1. SrRhZn [Imma]: HISS+SOC calculated energy band gap 0.0 eV
2. stannite CZTSe: PET-OMAD-S (machine-learned potential) E_f -0.4 eV per atom [observed: Cu2ZnSnSe4 (I-4): formation enthalpy -392 kJ/mol, or -0.5079 eV/atom (calorimetry of direct synthesis from the elements)]
3. VRuP [F-43m, #216]: r²SCAN CBM effective mass 0.45 m0
4. WMnFeAl [F-43m, #216], +2% biaxial strain in the (001) plane, other dimensions held: r²SCAN mean distance to the closest neighbouring atom 2.553 Å, d_min(W–first shell) 2.553 Å, maximum distance from W to its first-shell neighbors 2.553 Å
5. LiVI3 [P63/mmc]: GGA-PBEsol (remark: not the ground state) largest local magnetic moment (spin contribution) 2.657 μ_B
6. PtPdZn [I4mm, #107]: PET-OMat-S (machine-learned potential) elastic tensor component C44 82.11 GPa, Poisson's ratio νH in the Hill approximation 0.348, longitudinal acoustic velocity (polycrystalline average) 4.235 km/s, S-wave velocity of the polycrystalline material 2.043 km/s, θD from elastic constants 278.4 K
7. ordered NbAs0.125P0.875 [Cmm2, #35]: HSE G_Hill 118.1 GPa, E_VRH 297.4 GPa, Poisson's ratio νH in the Hill approximation 0.259, longitudinal acoustic velocity (polycrystalline average) 7.317 km/s, S-wave velocity of the polycrystalline material 4.174 km/s, θD from elastic constants 549.9 K
8. Y6Zn3AlGa2 [Immm, #71], +1.2% uniaxial strain along [001]: PET-OMat-S (machine-learned potential) average volume per atom 23 Å³ per atom